Task: estimate the SevenNet-l3i5 (machine-learned potential) result for alpha-AgGaO2 [R-3m] (+0.75% biaxial strain in the (0001) plane).
Answer: volume per atom 12.7 Å³/atom
Experimentally, unstrained AgGaO2 (Pna21) has a volume of 13.59 Å³/atom (293 K, diffraction).

Q: What does r2SCAN give for TiCo$_2$NiSi$_4$ [No. 6]?
A: The volume per atom is 12.5 Å³/atom.

Task: estimate the PBEsol result for Sc4AsSb2Bi [P2/m] (at 1.5 GPa).
Answer: volume per atom 23.3 Å³/atom

Q: What does PBEsol give for Mg2GaO4 [I4/mmm]?
A: The volume per atom is 10.8 Å³/atom.

Q: What does PBEsol give for Hf$_3$Co$_2$Pd$_2$Si$_5$ [No. 25]?
A: The volume per atom is 16.1 Å³/atom.

Task: estimate the vdW-DF2 result for vacancy-ordered double perovskite rubidium chloroplatinate (+1% (001) biaxial strain).
Answer: volume per atom 29.2 Å³/atom
In the lab, unstrained Rb2PtCl6 (Fm-3m) shows a volume of 26.81 Å³/atom (diffraction).

Q: What does HSE06 give for Rb$_3$TcO$_4$ [No. 121]?
A: The volume per atom is 21.7 Å³/atom.

Q: What does GFN1-xTB (tight binding) give for carbon [No. 166]?
A: The volume per atom is 8.6 Å³/atom.
In experiments on C (Fd-3m), the volume is 5.67 Å³/atom (diffraction).